formula & symmetry & theory & remark & calculated electronic band gap [eV] & measured \\
\hline
SnCs$_4$O$_4$ & P2$_1$/c, No. 14 & DFT-HSE06 & - & 4.11 & - \\
TlAgO2 & R-3m & DFT-HSE06 & - & 0.26 & - \\
Au$_4$MgLa$_2$Si$_3$ & P$\bar{4}$m2, No. 115 & DFT-HSE06 & - & 0.00 & - \\
AlYH$_6$ & R$\bar{3}$m, No. 166 & DFT-HSE06 & - & 3.07 & - \\
C7H8OS2 & Pca21 & DFT-HSE06 & - & 3.63 & - \\
InCuTeS & R3m, No. 160 & DFT-HSE06 & - & 0.00 & - \\
PrP2 & P21/c & DFT-HSE06 & 4f levels left out & 0.00 & - \\
GaPt$_2$MgBa & I$\bar{4}$m2, No. 119 & DFT-r2SCAN & - & 0.00 & - \\
PaCoRbS$_3$ & Cmcm, No. 63 & DFT-r2SCAN & - & 0.00 & - \\
MoBiNa$_2$F$_8$ & P2/m, No. 10 & DFT-HSE06 & - & 2.58 & - \\
chromium antimony triselenide & Pnma, No. 62 & DFT-HSE06 & - & 1.24 & band gap = 0.7 eV (polycrystal, resistivity against temperature) \\
Cu2NiSbS4 & I-42m & DFT-HSE06 & - & 0.00 & - \\